Computed values

Within SOGGA, Na substituting for Ti (site 3 of 3) in Ti5Al2C3 [R-3m] (1 in 20) is found to have a density of states within about 0.4 eV of the Fermi energy of 0.419 states/eV per atom.

Within mBEEF, neutral Ti on the Ir site (14-fold site) in tetragonal Al2PdIr2FeTi2 [P-4m2] (32-atom cell) is found to have a density of states within about 0.4 eV of the Fermi energy of 0.365 states/eV per atom, a spin polarization P close to the Fermi level of 21.12 %, a net μ_spin per cell of 4.679 μB and a max. atomic spin moment m_s of 1.689 μB.

Within HSE06, a Ga-on-Al substitution (7-fold site) in rhombohedral Al3Pd4Y [R-3m] (1 in 12) is found to have a density of states within about 0.4 eV of the Fermi energy of 0.337 states/eV per atom.

A (101) film of CaCu4Zn2 (about 8 Å thick (on the ordered crystal's own axes), with Ag for the outermost Cu) was studied in r²SCAN, where its vacuum work function equals 4.32 eV.

the monoclinic Sn5PbTe6(010) surface [C2/m] (20.1 Å film) was studied in HSE06 (remark: doubtful: it includes the strain energy of another functional's geometry), where its surface energy equals 0.29 J/m^2.

Within r²SCAN, the tetragonal ordered Hg0.4Zn0.6Te(100) surface [I-4m2] (6.6 Å film) (remark: doubtful: it includes the strain energy of another functional's geometry) is found to have a surface energy of 0.26 J/m^2.

rhombohedral CuRuCaSrO6 [R3] was studied in WC, where its calculated energy band gap equals 0.00 eV.

monoclinic TaFeO4 [C2/m] was studied in WC, where its net spin moment equals 0.83 μB/atom.

the monoclinic Sn3In8(100) surface [C2/m] (15.3 Å film) was studied in vdW-DF (remark: doubtful: it includes the strain energy of another functional's geometry), where its surface energy equals 0.28 J/m^2.

A sheet of WReS3Se was studied in HSE06 (remark: doubtful), where its vacuum work function equals 4.64 eV.

the orthorhombic PdNa2Se2(100) surface [Cmc21] (5.5 Å film) was studied in PBEsol, where its surface energy equals 0.86 J/m^2.

A sheet of rhombohedral ZrSe2 [R-3m] (3 layers) was studied in HSE06+D3 (remark: doubtful), where its electron effective mass equals 0.37 m₀.

orthorhombic ordered Ba0.5Sr0.5CaZnN2 [Amm2] was studied in r²SCAN, where its transverse wave speed c_T in a polycrystalline solid equals 2.669 km s⁻¹ and its θ_D from the mean sound velocity equals 334.9 K.

FePt2Au [R-3m] was studied in PET-OMat-S (machine-learned potential), where its volume equals 15.4 Å3/atom.

Within SOGGA, a La-on-Nb substitution in rock-salt NbC (1 in 27) is found to have a density of states within about 0.4 eV of the Fermi energy of 0.373 states/eV per atom.

Neutral interstitial Li in trigonal Pt3SeS3Te2 [P3m1] (36-atom cell) was studied in r²SCAN+D3(BJ), where its density of states within about 0.4 eV of the Fermi energy equals 0.300 states/eV per atom.

Within r²SCAN, a Zn-on-Si substitution in beta-ZrSi [Cmcm] (1 in 12) is found to have an energy of substitution of 0.77 eV.

Within PBEsol, Y2Se3S [P1] is found to have a volume of 24.7 Å3/atom.

the monoclinic ZnCu2SiS3Se(010) surface [Cm] (14.8 Å film) was studied in PBEsol, where its EA equals 4.09 eV.

Zr4NiAg [P4/mcc] was studied in BEEF-vdW, where its density of states within about 0.4 eV of the Fermi energy equals 1.293 states/eV per atom.

A (110) film of ordered PdIn0.5Al0.5 (about 9 Å thick, with Hf for the outermost Al) was studied in HSE06, where its vacuum work function equals 4.13 eV.

Within PBEsol, an Ir-on-Sr substitution in orthorhombic SnSrO3 [Imma] (1 in 8) (remark: doubtful: the result may have an error that comes from the set-up or the analysis) is found to have a max. atomic spin moment m_s of 1.948 μB.

Within HSE06, a sheet of rhombohedral GeI2 [R-3m] (3 layers) is found to have a calculated energy band gap of 2.66 eV. As measured, bulk GeI2 (P-3m1) has a band gap of 2.59 eV (optical measurement).

A S-on-N substitution in cubic Ti4C3N [Pm-3m] (1 in 4) was studied in r²SCAN, where its density of states within about 0.4 eV of the Fermi energy equals 0.250 states/eV per atom.